Computed values

crystal & space group & case & functional & volume [Å³/atom] & measured \\
\hline
La2Co2O3Se2 & I4/mmm & spins alternating (101) planes & GGA-PBE & 16.9 & La2Co2O3Se2 (I4/mmm): volume = 16.95 Å³/atom (diffraction) \\
chalcopyrite CuInSe2 & I-42d & -3% uniaxial strain along [001] & GGA-PBE & 25.3 & unstrained CuInSe2 (I-42d): volume = 24.29 Å³/atom (diffraction) \\
GeScGaS$_4$ & #119 & - & GGA-PBE & 20.0 & - \\
intermetallic AgCuIn & #107 & - & GGA-PBEsol & 16.4 & - \\
platinum palladium nickel germanide Pt$_2$PdNiGe$_4$ & #6 & - & WC & 15.6 & - \\
SnGe2O6 & C2 & P1 order with 33% unlike pairs & GGA-PBE & 15.5 & - \\
Li2CoMnO4 & P2/c & - & PBE+U & 9.1 & - \\
hafnium zirconium molybdenum nitride HfZrMoN$_3$ & #156 & (0001) plane strained biaxially by -1.2% & MACE-MPA-0 (machine-learned potential) & 11.2 & - \\